{"formula": "cubic Mn2Y2O7", "sg": "Fd-3m", "xc": "r2SCAN+U", "largest atomic moment [μB]": 2.71, "magnetisation [T]": 0.57, "lab value": "saturation moment per atom 0.4818 μB (powder, 5 K, magnetization versus field)"}
{"formula": "rhombohedral NiCu3KO6", "sg": "R-3m", "xc": "r2SCAN", "volume [Å³ per atom]": 16}
{"formula": "rhombohedral SmKO2", "sg": "R-3m", "xc": "HSE06", "energy of formation [eV per atom]": -2.7}
{"formula": "LiMgScIrO6", "sg": "R3", "xc": "r2SCAN", "net moment [μB per atom]": 0.0}
{"formula": "tetragonal AuCsF2", "sg": "I4/mcm", "xc": "HSE06", "calculated least direct gap [eV]": 4.79, "density [g/cm³]": 6.11}
{"formula": "trigonal ZrTeSe", "sg": "P3m1", "xc": "r2SCAN+D4", "calculated excess of a free layer's least direct gap over its band gap [eV]": 0.51, "depth of a free layer's highest filled level below the vacuum's [eV]": 5.05, "step in the vacuum level across a free layer [eV]": 0.04, "calculated excess of a free layer's band gap over the crystal's [eV]": 0.17, "net moment of a free layer [μB per nm²]": 0}
{"formula": "orthorhombic Mn6K5Sb6", "sg": "Cmm2", "xc": "PBE", "volume [Å³ per atom]": 30}
{"formula": "monoclinic In4Mn2O9", "sg": "Cm", "xc": "r2SCAN+U", "calculated band gap [eV]": 1.7}
{"formula": "MgCd(BF4)F3", "sg": "P-3", "xc": "r2SCAN+rVV10", "energy of formation [eV per atom]": -3.1}
{"formula": "Rb2LiFeCl6", "sg": "Fm-3m", "xc": "r2SCAN+U+rVV10", "energy of formation [eV per atom]": -1.8}
{"formula": "tetragonal NaB5C", "sg": "P4mm", "xc": "PBE", "density [g/cm³]": 2.18, "energy above competing phases [meV/atom]": -58, "cohesive energy [eV/atom]": 5.88}
{"formula": "ScMgPt2", "sg": "Fm-3m", "xc": "PBE", "net moment [μB per atom]": 0.0}
{"formula": "orthorhombic USeS", "sg": "Immm", "xc": "r2SCAN", "energy of formation [eV per atom]": -1.7}
{"formula": "monoclinic nickel diphosphide", "xc": "r2SCAN", "net moment [μB per atom]": 0.0}
{"formula": "Cs6OI2", "sg": "P4/mnc", "xc": "PBE", "volume [Å³ per atom]": 60}
{"formula": "cubic TaHo3N4", "sg": "Pm-3m", "xc": "r2SCAN", "energy of formation [eV per atom]": -1.7}